{"compound": "CrCu₂SbTe₄", "space_group": "#166", "system": "1 + 1 superlattice", "method": "DFT (r2SCAN)", "remark": "doubtful: the gap is so narrow that the bands may be inverted", "CBM effective mass [m_e]": 0.44}
{"compound": "HfTiCo2B6", "space_group": "Amm2", "system": "1 + 1 superlattice", "method": "rVV10", "density of states within about 0.4 eV of the Fermi energy [states/eV per atom]": 0.266}
{"compound": "Ge₂O₈TiZr", "space_group": "#119", "system": "1 + 1 superlattice", "method": "TM", "CBM effective mass [m_e]": 3.43}
{"compound": "CoIrNiPtCu6", "space_group": "P1", "system": "2 + 2 superlattice", "method": "DFT (PBEsol)", "ρ [g/cm³]": 12.38, "average distance from each atom to its closest neighbor [Å]": 2.515, "lattice parameter a [Å]": 4.415, "cell parameter along the b axis [Å]": 5.142, "unit cell dimension c [Å]": 10.57, "Co–neighbour distance averaged over the 12 closest atoms [Å]": 2.557}
{"compound": "Ta2Zr2In2AlGa", "space_group": "P4mm", "system": "2 + 2 superlattice", "method": "hybrid DFT (HSE06)", "calculated energy band gap [eV]": 0.0}
{"compound": "CoFeRu₄Sc₆", "space_group": "#47", "system": "1 + 1 superlattice", "method": "DFT (r2SCAN)", "density of states within about 0.4 eV of the Fermi energy [states/eV per atom]": 0.681, "spin polarization near the Fermi level [%]": -30.70, "maximum site-projected spin moment [Bohr magnetons]": 2.716}
{"compound": "NbTi", "space_group": "#59", "method": "TASK", "density of states within about 0.4 eV of the Fermi energy [states/eV per atom]": 1.464}
{"compound": "CuBSeS", "space_group": "P-4", "system": "2 + 2 superlattice", "method": "DFT (r2SCAN)", "CBM effective mass [m_e]": 0.48}
{"compound": "Cs₂LuScTe₄", "space_group": "#166", "system": "2 + 2 superlattice", "method": "DFT (PBEsol)", "hole effective mass m_h* harmonically averaged over directions [m_e]": 0.296}
{"compound": "O₄VW", "space_group": "#11", "system": "4 + 4 superlattice", "method": "HISS", "calculated energy band gap [eV]": 0.0}
{"compound": "CoNiW₈", "space_group": "#85", "system": "2 + 2 superlattice", "method": "optPBE-vdW", "magnetic moment per atom [Bohr magnetons per atom]": 0.2}
{"compound": "FeGaIrTi", "space_group": "#216", "method": "hybrid DFT (HSE06)", "formation energy [eV per atom]": -0.6}
{"compound": "GaMgTi", "space_group": "#194", "method": "r2SCAN+D3(BJ)-ATM", "average volume per atom [Å^3/atom]": 17}
{"compound": "cubic SrTiO3", "space_group": "Pm-3m", "measured": "volume 11.91 Å³/atom (diffraction)", "method": "DFT (PBEsol)", "average volume per atom [Å^3/atom]": 12}
{"compound": "Ag₂GaInO₄", "space_group": "#13", "system": "2 + 2 superlattice", "method": "DFT (r2SCAN)", "CBM effective mass [m_e]": 0.32}
{"compound": "BCPt₆Sr₂", "space_group": "#99", "system": "2 + 2 superlattice", "method": "vdW-DF3-opt1", "remark": "doubtful: it includes the strain energy of another functional's geometry", "formation energy [eV per atom]": -0.5}
{"compound": "Co₄CuTa", "space_group": "#216", "method": "DFT (PBEsol)", "R(589 nm) [%]": 59.61, "RI at 589 nm": 3.048, "imaginary part of the refractive index at 589 nm": 3.715, "RI at 193 nm": 1.044, "imaginary part of the refractive index at 193 nm": 2.466}
{"compound": "Cd₃La", "space_group": "#225", "method": "DFT (r2SCAN)", "remark": "doubtful: it includes the strain energy of another functional's geometry", "formation energy [eV per atom]": -0.4}
{"compound": "MgS₂Se₂Sr₃", "space_group": "#99", "system": "2 + 2 superlattice", "method": "PET-MAD-S 1.6 (machine-learned potential)", "average volume per atom [Å^3/atom]": 27}
{"compound": "In₃Ir₄Pb₃", "space_group": "#10", "system": "1 + 1 superlattice", "method": "AM05", "density of states within about 0.4 eV of the Fermi energy [states/eV per atom]": 0.454}
{"compound": "PtTe", "space_group": "P63/mmc", "measured": "volume 19.93 Å³/atom (diffraction)", "method": "SCAN", "average volume per atom [Å^3/atom]": 21}
{"compound": "SeTe₂", "system": "2D sheet, two layers, parallel, Te over Se", "method": "rVV10", "remark": "doubtful", "electron affinity [eV]": 5.6}
{"compound": "Bi₂Pb₂S₅", "system": "2D sheet, two layers, turned 180°, S over a deeper S", "method": "r2SCAN+rVV10", "binding energy per unit area between the two layers [J m⁻²]": 0.281}
{"compound": "AlBi₂Sr", "space_group": "#123", "method": "mTASK", "density of states within about 0.4 eV of the Fermi energy [states/eV per atom]": 0.369}
{"compound": "GePd₂SiTi₂", "space_group": "#11", "system": "2 + 2 superlattice", "method": "DFT (PBEsol)", "average volume per atom [Å^3/atom]": 15}
{"compound": "AsPTa₂", "space_group": "#44", "system": "3 + 3 superlattice", "method": "DFT-LDA", "density of states within about 0.4 eV of the Fermi energy [states/eV per atom]": 0.204}
{"compound": "MgTaAu2", "space_group": "P4/mmm", "method": "DFT (PBEsol)", "θ_D from elastic constants [K]": 246.5}
{"compound": "CdHgSe₂", "space_group": "#122", "method": "hybrid DFT (HSE06)", "formation energy [eV per atom]": -0.5}
{"compound": "Ag₂FeHfZn₂", "space_group": "#44", "system": "1 + 1 superlattice", "method": "AM05", "density of states within about 0.4 eV of the Fermi energy [states/eV per atom]": 0.794, "spin polarization near the Fermi level [%]": -68.67, "maximum site-projected spin moment [Bohr magnetons]": 2.438}
{"compound": "FeMnP₂Ta₈", "space_group": "#89", "system": "1 + 1 superlattice", "method": "DFT-LDA", "magnetic moment per atom [Bohr magnetons per atom]": 0.0}
{"compound": "TaWS4", "space_group": "R3m", "system": "1 + 1 superlattice", "method": "OFR2", "calculated energy band gap [eV]": 0.0}
{"compound": "PSe₂Ti₂", "system": "2D sheet, two layers, parallel, Se over Ti", "method": "r2SCAN+D3(BJ)", "density of states within about 0.2 eV of the Fermi energy [states/eV per atom]": 0.385, "binding energy per unit area between the two layers [J m⁻²]": 0.455}